Calculated properties

## La4AuO4I3 (#38)
r2SCAN+rVV10 shifted to the HSE06 gap results
refractive index at long wavelengths: 2.36
electronic permittivity: 5.55
refractive index at 589 nm: 2.49
birefringence at long wavelengths: 0.068
birefringence at 589 nm: 0.080
Abbe number: 13

## NbWIrPt (#47)
r2SCAN meta-GGA results
energy of formation: -0.47 eV per atom

## NaSr2InI6 (#146)
r2SCAN+rVV10 results
computed band gap: 3.37 eV

## vanadium oxydifluoride (#1)
r2SCAN+U results
nearest neighbours (V–O): 1.61 Å
nearest neighbours (V–F): 1.90 Å

## Au5GeSb4 (#139)
r2SCAN meta-GGA results
states at the Fermi level per eV per atom of its element (Au 5d): 0.12
states at the Fermi level per eV per atom of its element (Ge 4s): 0.042
states at the Fermi level per eV per atom of its element (Ge 4p): 0.65
states at the Fermi level per eV per atom of its element (Sb 5s): 0.039
states at the Fermi level per eV per atom of its element (Sb 5p): 0.64

## Mn2RuIr6 (#2)
r2SCAN meta-GGA results
net moment: 0.00 μB per atom

## Ge5F12 (#14)
r2SCAN meta-GGA results
volume: 15.1 Å³ per atom
observed: volume = 15.12 Å³/atom (diffraction)

## ErPaV2O8 (#82)
r2SCAN meta-GGA results
sizes of spin moments without 4f moments (with spin-orbit coupling, V): 0.70 μB
net spin moment without 4f moments (with spin-orbit coupling): 1.99 μB per formula unit

## C12H18Br2 (P21/c)
r2SCAN+rVV10 results
mean Bader basin volume (C): 8.4 Å³
mean Bader basin volume (H): 6.6 Å³
mean Bader basin volume (Br): 34.1 Å³

## CsCaHF2 (#123)
r2SCAN meta-GGA results
hole mass (in the ab plane): 1.2 m_e
hole mass (along c): 0.69 m_e

## LuIr3B2 (#191)
r2SCAN meta-GGA results
electrons per atom (filled shells, Lu 5d): 2.1
band centre from the Fermi level (filled shells, Lu 5d): -3.45 eV
electrons per atom (filled shells, Lu 4f): 14
band centre from the Fermi level (filled shells, Lu 4f): -5.03 eV
electrons per atom (filled shells, Ir 5d): 7.8
band centre from the Fermi level (filled shells, Ir 5d): -3.81 eV

## NiAu2Sn2 (#141)
r2SCAN meta-GGA results
reflectance (450 nm): 56 %
reflectance (550 nm): 64 %
reflectance (633 nm): 70 %
reflectance (650 nm): 70 %

## Ti3VMn2 (#123)
r2SCAN meta-GGA results
nearest neighbours (Ti–Mn): 2.67 Å
nearest neighbours (Ti–V): 2.74 Å

## Zn2MoO4(TeO3) (#4)
r2SCAN meta-GGA results
elastic constant (C11): 123 GPa
elastic constant (C12): 39.5 GPa
elastic constant (C13): 47.9 GPa
elastic constant (C22): 57.0 GPa
elastic constant (C23): 32.9 GPa
elastic constant (C33): 92.4 GPa

## LiYPtSn (#216)
r2SCAN shifted to the HSE06 gap results
direct absorption at 589 nm: 38 per μm
efficiency of an ideal solar cell 0.5 μm thick by direct absorption: 14.9 %

## KYP4O12 (P21)
r2SCAN meta-GGA results
electron mass (at 8° from the normal to the bc plane): 0.53 m_e
electron mass (along b): 0.57 m_e
electron mass (at 8° from c): 0.59 m_e

## La2InSi (#38)
r2SCAN meta-GGA results
magnetisation: 0.10 T
spin polarisation at Fermi level: 31 %

## PuBr2Cl5 (#12)
r2SCAN+rVV10 results
volume: 33.1 Å³ per atom

## Sr2SnSe3 (Immm)
HSE06 hybrid DFT results
computed least direct gap: 1.94 eV
computed band gap with spin-orbit coupling: 1.78 eV
computed least direct gap with spin-orbit coupling: 1.90 eV

## MgIn6Ga2 (Immm)
r2SCAN meta-GGA results
permittivity at 633 nm (ε1): -36
permittivity at 633 nm (ε2): 18

## FeIr (#62)
r2SCAN meta-GGA results
sizes of spin moments (with spin-orbit coupling, Fe): 2.99 μB

## RbCe(SO4)2·H2O (#14)
r2SCAN+U results
shear modulus: 18.6 GPa
Young's modulus: 47.1 GPa
Poisson ratio: 0.27
density: 3.55 g/cm³
hydrostatic bulk modulus: 29.0 GPa
universal anisotropy index: 1.1

## post-perovskite NaIrO3
r2SCAN meta-GGA results
volume: 11.2 Å³ per atom

## W2Rh5Pt (#38)
r2SCAN meta-GGA results
mean Bader basin volume (W): 13.0 Å³
mean Bader basin volume (Rh): 14.3 Å³
mean Bader basin volume (Pt): 16.4 Å³